Computed values

Within Boltzmann equation in r2SCAN+rVV10, La3GaSe6 (space group Cmc21, No. 36) is found to have a ratio of coherence conductivity κ_c to total lattice thermal conductivity κ_L at 300 K (BTE with the r2SCAN functional) of 7.67 %, an anisotropy factor κ_lat(max)/κ_lat(min) at T = 300 K from the BTE with the r2SCAN meta-GGA of 1.26, a worst-direction phonon thermal conductivity k_ph at 300 K (Boltzmann transport, r2SCAN) of 1.86 W m⁻¹ K⁻¹, a mean phonon Γ/ω at 300 K (r2SCAN BTE) of 1.27 % and a direction-averaged lattice thermal conductivity κ_L at 300 K from dispersion-corrected r2SCAN of 2.14 W m⁻¹ K⁻¹.
Within r2SCAN+rVV10 with the gap of HSE06, with independent particles, KLaSi(CN2)4 (space group P21212, No. 18) is found to have a largest principal refractive index in the long-wavelength limit of 2.01 and an effective single-oscillator energy of 8.0 eV.
Within r²SCAN, Cu2CdSiSe4 (space group I-42m, No. 121) is found to have a r2SCAN-calculated ε_inf of 8.51.
BeGeN2 (space group Pna21, No. 33) was studied in HSE06, where its calculated E_g (direct) equals 5.10 eV, its ρ equals 4.99 g cm⁻³ and its ΔE vs. competing phases equals -150 meV per atom. Measurements on BeGeN2 (Pmc21) find a band gap of 4.9 eV (powder, diffuse reflectance).
Within r²SCAN, Ti2WTc (space group Fm-3m) is found to have a K_0 of 205 GPa.
Ag2CdGeS4 (space group Pmn21) was studied in r²SCAN, where its E_form equals -0.45 eV/atom.
Within r²SCAN, BiGe4Te5 (space group Immm, No. 71) is found to have a magnetization M of 0.00 Bohr magnetons per atom.
Within r²SCAN, TlMo6O17 (space group P-3m1) is found to have a ρ of 4.68 g cm⁻³, a ΔE vs. competing phases of -10 meV per atom, an atomization energy per atom of 5.57 eV/atom and a DOS at E_F of 0.11 per eV per atom.
FeZrSbO6 (space group P312) was studied in r2SCAN+U, where its V/N equals 11.6 Å^3/atom.
scheelite hafnium germanate was studied in MPB, on r2SCAN with the gap of HSE06, where its minimum pitch between two waveguides at 450 nm equals 800 nm.
Within HSE06, K2Pt(CN)4 (potassium tetracyanoplatinate(II)) (space group Pccn, No. 56) is found to have a calculated E_gap of 3.77 eV.
Within r²SCAN, BaPt2SnBi (space group P21/m, No. 11) is found to have an avg. imaginary dielectric constant from band-to-band transitions (800–2500 nm) of 35.3, a volume-normalized absorption cross-section of a small spherical particle in water, averaged over λ = 700–1350 nm of 5.6 μm² per μm³ and a volume-normalized absorption cross-section of a small spherical particle in water, averaged over λ = 400–700 nm of 22.7 μm² per μm³.
Within r²SCAN, the (112) facet of NaAgGa2O4 (space group I-4, No. 82) is found to have a surface energy γ of 1.27 J/m².
Sr3SiO (space group Pnma, No. 62) was studied in r²SCAN, where its shear modulus μ equals 36 GPa and its modulus of elasticity in tension equals 87 GPa.
Within r²SCAN, the (001) facet of SrAg6Sn2 (space group P4/mmm, No. 123) is found to have a surface energy γ of 0.73 J/m².
Within r²SCAN, Ho2ZnSb4 (space group P-4m2, No. 115) is found to have a K_0 of 64 GPa.
Mn2InCr3Se8 (space group R-3m, No. 166) was studied in r²SCAN, where its magnetization M equals 1.36 Bohr magnetons per atom.
DyRhSi (space group Pnma, No. 62) was studied in r²SCAN, where its ρ equals 9.10 g cm⁻³, its ΔE vs. competing phases equals -9 meV per atom and its DOS at E_F equals 0.43 per eV per atom.
Within r²SCAN, the (10-11) facet of Mg3Fe8Cd (space group R3m, No. 160) is found to have a surface energy γ of 1.57 J/m².
Within r²SCAN, TbTeBr (space group Pmmn) is found to have an E_form of -1.89 eV/atom.
Within r2SCAN+rVV10, YTlSn (space group I41/amd, No. 141) is found to have a ρ of 8.81 g cm⁻³, a ΔE vs. competing phases of 25 meV per atom, an atomization energy per atom of 3.96 eV/atom and a DOS at E_F of 0.40 per eV per atom.
LiNd2S3 (space group C2/m, No. 12) was studied in r²SCAN (remark: 4f moments left out), where its magnetization M equals 0.00 Bohr magnetons per atom.
Within DD-r2SCANH with spin-orbit coupling, Ga4SnO7 (space group Pmn21) is found to have a calculated E_gap of 5.10 eV.
Within r²SCAN, CaRu2IrB2 (space group Cmmm, No. 65) is found to have a largest atomic magnetic moment of 0.29 μB, a saturation magnetisation μ_0M_s of 0.00 T, an absolute spin polarisation at the Fermi level of 0.00 % and an energy change from FM to the most stable non-FM ordering of -8 meV per magnetic atom.